Calculated properties

Crystal  Symmetry  Functional  Mean atomic volume [Å^3/atom]  lab value
FeNi4  #71  MEAM (force field)  11.2  -
Bi4Se5Te  C2/m  PBE+D3(BJ)  29.0  -
Li6VBr4Cl4  I4/mmm  PET-OMat-S (machine-learned potential)  20.5  -
ZnGeO3  #12  PBE+D3(BJ)  10.8  -
Sn2SiGeO8  Immm  DFT-PBE  10.8  -
Cd4TeS3  #221  PET-OMat-S (machine-learned potential)  23.1  -
AgPb  #221  rSCAN  23.8  -
W3GeSi5  Fmm2  PET-OMAD-S (machine-learned potential)  13.6  -
RuIn3  #136  DFT-PBE  23.4  -
Zn4Sn2SiGeN8  P1  PBE+D3(BJ)  12.3  -
CdI2-type HfS2  -  rev-vdW-DF2  21.5  -
Ca2Ti2O5S  #38  SevenNet-0 (machine-learned potential)  14.4  -
CoPdSi2  #4  DFT-PBEsol  12.2  -
Cd3Mg2ZnS4Se2  #156  DFT (LDA)  23.9  -
MgZnAl4O8  #216  DFT-PBEsol  9.5  -
Mg3CdO4  #156  DFT-PBEsol  12.9  -
ZrSnSe2S2  #10  PBE+D3(BJ)  24.0  -
WMoReS6  #8  rev-vdW-DF2  17.7  -
NiAl  #59  DFT-PBE  12.6  NiAl (Pm-3m): volume 11.96 Å³/atom (diffraction)
Ag2PbSnSe4  #5  DFT-PBE  31.4  -
SnO  Pmn21  optB88-vdW  20.8  SnO (P4/nmm): volume 17.46 Å³/atom (diffraction)
Zn3SO2  #36  DFT-r2SCAN  14.0  -
RbKBaSr5  #38  DFT-r2SCAN  63.4  -
Al4P2AsSb  Pmm2  PET-OMat-S (machine-learned potential)  23.6  -